Computed values

tetragonal S2TeZn3 (space group I-4m2, tetragonal)
functional: PET-OMat-S (machine-learned potential)
lowest optical phonon at the zone centre (negative if imaginary): 56.36 cm⁻¹
mean lattice thermal conductivity at 300 K: 8.832 W/(m K)
lattice thermal conductivity across the c axis at 300 K: 10.04 W/(m K)
mean lattice thermal conductivity at 300 K with a single isotope of each element: 9.166 W/(m K)

orthorhombic CuSn5 (space group Cmmm, orthorhombic), using the AgSn5 cell parameters
functional: DFT-PBEsol
density of states within about 0.2 eV of the Fermi level: 0.520 states/eV per atom

TiZrSnS6 (space group Cm), -1.6% biaxial strain in the (001) plane
functional: HSE06+D3(BJ)
volume: 20.1 Å³ per atom

hexagonal ordered Ba0.75Ca0.25 (space group P-6m2, hexagonal)
functional: DFT (LDA)
volume: 48.7 Å³ per atom

orthorhombic F2HK3 (space group Immm, orthorhombic)
functional: DFT-r2SCAN
theoretical smallest direct gap: 5.197 eV

MgSe2 (space group C2/m)
functional: r2SCANh
remark: doubtful: it relaxed to a cell whose proportions differ from the given one's by over 8%
volume: 24.5 Å³ per atom

hexagonal GeHf2N (space group P6_3/mmc, hexagonal)
functional: DFT-HSE06
density of states within about 0.2 eV of the Fermi level: 0.295 states/eV per atom
shear modulus (Hill average): 94.83 GPa
Young's modulus (Hill average): 242.4 GPa
elastic constant C11: 268.3 GPa
elastic constant C12: 120.1 GPa
elastic constant C13: 140.4 GPa

trigonal In3Sn2 (space group P-3m1, trigonal)
functional: DFT-HSE06
density of states within about 0.2 eV of the Fermi level: 0.457 states/eV per atom

monoclinic K2O3Pd (space group C2/m, monoclinic)
functional: SevenNet-0 (machine-learned potential)
formation energy: -0.91 eV per atom

tetragonal O6SnSr2Ti (space group I4/m, tetragonal)
functional: PET-OMat-S (machine-learned potential)
remark: doubtful: the cell and its end members may not have kept one structure
energy of mixing from SrTiO3 and SrSnO3 in the I4/mcm structure: 3.079 meV/atom

monoclinic Al4MoTi3 (space group C2, monoclinic)
functional: DFT-r2SCAN
formation energy: -0.32 eV per atom

In5AlAs6 (space group P3m1)
functional: PET-MAD-S 1.6 (machine-learned potential)
formation energy: -0.40 eV per atom

ThCr2Si2-type Co2Si2Sr, (001)-plane biaxial strain: +1%
functional: DFT-PBEsol
remark: without LO-TO splitting
highest zone-center phonon: 388 cm⁻¹

monoclinic Cl6LiRe (space group C2/m, monoclinic)
functional: r2SCAN+rVV10
remark: without LO-TO splitting
highest zone-center phonon: 379 cm⁻¹

GaAs (gallium monoarsenide), [110], [001] shear strain component = +0.75%
functional: GFN1-xTB (tight binding)
remark: without LO-TO splitting
highest zone-center phonon: 214 cm⁻¹
experiment: unstrained GaAs (F-43m): highest zone-centre phonon = 268.2 cm⁻¹ (far-infrared ellipsometry)

KTlH2Cl4 (space group I422)
functional: DFT-r2SCAN
electron effective mass: 0.59 electron masses

orthorhombic IO2PbSb (space group Cmcm, orthorhombic)
functional: rSCAN
volume: 21.9 Å³ per atom

MgCu5 (space group P-62m)
functional: r2SCAN+D3(BJ)
formation energy: -0.01 eV per atom

triclinic Br5Ca2ClInTl (space group P1, triclinic)
functional: DFT-PBEsol
lowest optical phonon at the zone centre (negative if imaginary): 35.84 cm⁻¹
mean electronic relative permittivity: 3.847
long-wavelength refractive index (mean over directions): 1.961

rhombohedral As2CsCu3K2 (space group R-3m, rhombohedral)
functional: WC
theoretical band gap: 0.95 eV

trigonal Al4CuRu (space group P3m1, trigonal)
functional: PET-OMAD-S (machine-learned potential)
lowest optical phonon at the zone centre (negative if imaginary): 75.25 cm⁻¹

BaCaMg (space group I4mm)
functional: DFT-HSE06
theoretical band gap: 0.00 eV

MgZn2S3 (space group Cmc21)
functional: DFT-PBEsol
volume: 20.3 Å³ per atom

cubic LiTaF6 (lithium hexafluorotantalate) (space group Fm-3m, cubic)
functional: DFT-PBEsol
volume: 15.2 Å³ per atom